Calculated properties

RbNaSc2S4 in P-6m2 by r²SCAN → formation energy -2.02 eV atom⁻¹
orthorhombic Co2 Cu2 La1 Ni1 in Cccm by r²SCAN → net magnetic moment μ 0.55 μ_B/atom
LiSr2AgP2 in P-6m2 by HSE → theoretical lowest direct band-gap energy E_dir 1.470 eV, m_h* (harmonic average over directions) 0.184 m0
CuTlSe2 in I-42d by LDA → formation energy -0.14 eV atom⁻¹; vs lab value: formation enthalpy = -97.22 kJ/mol (298 K, EMF with liquid electrolyte)
Mo4IrPt3 in Amm2 by OFR2 → density of states N(E) averaged over approximately E_F ± 0.2 eV 0.584 states/eV per atom
tetragonal K3 Li1 S2 in P-4m2 by HSE → density 1.732 g/cc, average nearest-neighbor distance 3.058 Å, a-axis length 5.041 Å, unit cell dimension c 7.109 Å, mean Li-site bond distance (CN = 4) 3.002 Å
tetragonal C4 Mg1 N4 S4 Zn1 in I-4 by GGA-PBEsol → G_VRH 2.20 GPa, Young's modulus E in the Hill approximation 5.53 GPa, C11 15.71 GPa, C12 3.00 GPa, C13 2.08 GPa
Cs2MnCl5Br in I4mm by GGA-PBEsol → formation energy -1.51 eV atom⁻¹
orthorhombic Ga1 In1 Sb2 Te6 in Imm2 by r²SCAN → formation energy -0.10 eV atom⁻¹
monoclinic Ir1 O4 Rb4 in C2/m, lattice parameters set to Cs4IrO4 values by vdW-DF-C09 → net magnetic moment μ 0.33 μ_B/atom
zinc-blende BeSe by r²SCAN → lattice thermal conductivity (κ_xx + κ_yy + κ_zz)/3 at room temperature 102.5 W/m·K, mean κ_lat of the monoisotopic crystal at room temperature 245.1 W/m·K
ScZr2Ge6 in P6/mmm by HISS → density of states N(E) averaged over approximately E_F ± 0.2 eV 0.442 states/eV per atom
tetragonal Au3 Nb1 in P4/nmm by MACE-MPA-0 (machine-learned potential) → formation energy -0.03 eV atom⁻¹
monoclinic Co1 Ni1 Pt2 in P2/m, (001) in-plane biaxial strain of +2.4%, no out-of-plane cell relaxation by WC → net magnetic moment μ 0.82 μ_B/atom
trigonal Ga2 N6 Sc1 Y3 in P3m1, lattice parameters set to ScIn3Ga2N6 values by HSE → wavenumber of the lowest-lying optical phonon at the Brillouin zone centre (negative if imaginary) 32.44 cm-1
RbNaCdS2 in I-4m2 by PBEsol+D3(BJ) (remark: doubtful: it includes the strain energy of another functional's geometry) → formation energy -1.02 eV atom⁻¹
orthorhombic O4 Sr2 Zr1 in Pbam by r2SCAN0+SOC → theoretical lowest direct band-gap energy E_dir 6.161 eV
Fe3Zn in P4/mmm by LDA → density of states N(E) averaged over approximately E_F ± 0.2 eV 0.784 states/eV per atom, mean magnitude of the group velocity on the Fermi surface 3.619 10⁵ m/s, spin polarization around the Fermi energy -26.48 %, largest local magnetic moment (spin contribution) 2.456 μB
RhSn2 in Fm-3m, -2% biaxial strain in the (001) plane by N12 (remark: without LO-TO splitting) → highest-frequency Γ mode without LO–TO splitting 174 cm-1
rhombohedral Cd3 Se4 Zn1 in R3m, pressurized to 1 GPa by HSE → theoretical lowest direct band-gap energy E_dir 1.596 eV
tetragonal Ag1 In3 Sb2 Te2 in P-4m2 by GAM → volume 38.2 Å³ per atom
MoRh in P4/mmm by PBEsol+DMFT → max. long-lived d moment (PM state) 0.111 μB, max. instantaneous d moment 1.776 μB, ratio of the quasiparticle effective mass to the band mass 1.134
rhombohedral Cd1 Ga1 Sb1 Se1 in R3m, ε_biax = -2% in the (0001) plane by MS-PBEl → strain energy 7.203 meV per atom, mean in-plane stress σ_∥ (positive = tensile) -1.970 GPa
orthorhombic I5 Li2 Rb3 in Imm2, lattice parameters set to Cs3Li2I5 values by HSE → theoretical lowest direct band-gap energy E_dir 4.334 eV
rhombohedral Cd5 S1 Te4 in R3m by GGA-PBEsol → wavenumber of the lowest-lying optical phonon at the Brillouin zone centre (negative if imaginary) 20.90 cm-1
4H-Ag, -1.2% uniaxial deformation along [11-20] by GFN1-xTB (tight binding) (remark: without LO-TO splitting) → highest-frequency Γ mode without LO–TO splitting 163 cm-1
Hf2SnS6 in P-3m1 by PET-MAD-S 1.6+D3(BJ) (machine-learned potential) → wavenumber of the lowest-lying optical phonon at the Brillouin zone centre (negative if imaginary) 18.27 cm-1
hexagonal Sc1 Zn2 in P6/mmm, ε_biax = -3% in the (0001) plane by LDA → density of states N(E) averaged over approximately E_F ± 0.2 eV 0.663 states/eV per atom, mean magnitude of the group velocity on the Fermi surface 4.636 10⁵ m/s, strain energy 21.77 meV per atom, mean in-plane stress σ_∥ (positive = tensile) -7.519 GPa
Ag2ZnSnS2Te2 in Fmm2 by r²SCAN → wavenumber of the lowest-lying optical phonon at the Brillouin zone centre (negative if imaginary) 30.36 cm-1
orthorhombic Al2 Ga3 In1 P6 in Pmm2 by PET-OMAD-S (machine-learned potential) → G_VRH 40.05 GPa, Young's modulus E in the Hill approximation 102.5 GPa, ν_VRH 0.279, calculated Vickers hardness (empirical relation) 6.047 GPa, polycrystalline longitudinal sound velocity 5.938 km/s, v_t (polycrystal) 3.287 km/s
Pb4GeSn3 in P-43m by GGA-PBEsol → volume 36.4 Å³ per atom
hexagonal Pd1 Rh1 in P-6m2, lattice parameters set to PtPd values by HSE → spin polarization around the Fermi energy -71.01 %, largest local magnetic moment (spin contribution) 1.577 μB